DFT results

compound & symmetry & system & theory & remark & result & lab value \\
\hline
AcCs$_5$Te$_8$ & No. 82 & - & r2SCAN+rVV10 & - & net magnetic moment μ 0.00 μB per atom & - \\
TaLaF$_8$ & No. 89 & - & DD-r2SCANH with spin-orbit coupling & - & calculated band-gap energy 9.10 eV & - \\
Nb6PtAl & Pm-3 & - & r2SCAN, from the optical spectrum & - & plasma frequency of the Drude term 3.22 eV & - \\
Pb$_2$NaRbO$_3$ & No. 155 & temperature: 300, carriers: holes, doping: 19 & AMSET in r2SCAN with spin-orbit coupling & - & μ$_p$ at room temperature from AMSET 16 cm²/(V s); Seebeck coefficient calculated with AMSET at room temperature and a hole concentration of 10¹⁹ cm⁻³ 274 uV/K; (S²σ)_max for hole doping (AMSET, T = 300 K) 5.2 μW/(cm K²) & - \\
Au$_2$Bi$_4$O$_9$ & No. 114 & - & r2SCAN+rVV10 & - & calculated band-gap energy 1.28 eV & - \\
γ-Si$_3$N$_4$ & - & - & r²SCAN & - & density ρ 4.03 g/cm^3; E$_{hull}$ (compound itself excluded from the hull) 161 meV atom⁻¹; cohesive energy 5.86 eV atom⁻¹ & density = 3.93 g/cm³ (γ, powder, X-ray density, X-ray diffraction); Si3N4 (α, P31c): cohesive energy = 3993.2 kJ/mol, or 5.9124 eV per atom \\
ZnPbTe$_2$ & No. 160 & - & HSE & - & calculated smallest valence-to-conduction band separation at the same k-point 1.51 eV & - \\
AlLiSi$_2$O$_6$ & No. 78 & - & r²SCAN & - & net magnetic moment μ 0.00 μB per atom & - \\
Pd2In3 & P-3m1 & wavelength: 633, thickness: 10 & PBEsol, from the optical spectrum & - & plasma frequency of the Drude term 5.68 eV & - \\
La3AlO & Pm-3m & - & r²SCAN & - & net magnetic moment μ 0.00 μB per atom & - \\
PdNiMg$_2$Sb$_2$ & No. 160 & - & phonons alone in r2SCAN, at 300 K & - & electron mean free path λ at room temperature (r2SCAN) 11.1 nm & - \\
SnFeTi & No. 216 & - & r²SCAN & - & mean atomic volume 18.8 Å³ per atom & volume = 21.14 Å³/atom (diffraction) \\
Be$_2$Ir$_2$Pr & No. 70 & - & r²SCAN & - & density ρ 10.95 g/cm^3; E$_{hull}$ (compound itself excluded from the hull) 34 meV atom⁻¹; D(E$_F$) 0.42 per eV per atom & - \\
BaZn2Si2 & I4/mmm & - & r²SCAN & - & red-green coordinate a* minus yellow-blue coordinate b* 3 & - \\
Cs3AuHg & R3c & wavelength: 633, thickness: 200 & r²SCAN & - & CIELAB yellow-blue coordinate b* 21; C* value in CIELAB colour space 29; flat-surface absorptance averaged over the solar spectrum 66 %; visible light transmission (VLT) at 200 nm film thickness 4 %; bandwidth of hyperbolic dispersion 0.01 eV; variation of reflectance R with polarisation at 633 nm 4 points & - \\
Ga$_5$Pr$_3$O$_{12}$ & No. 6 & - & r²SCAN & 4f moments left out & net magnetic moment μ 0.00 μB per atom & - \\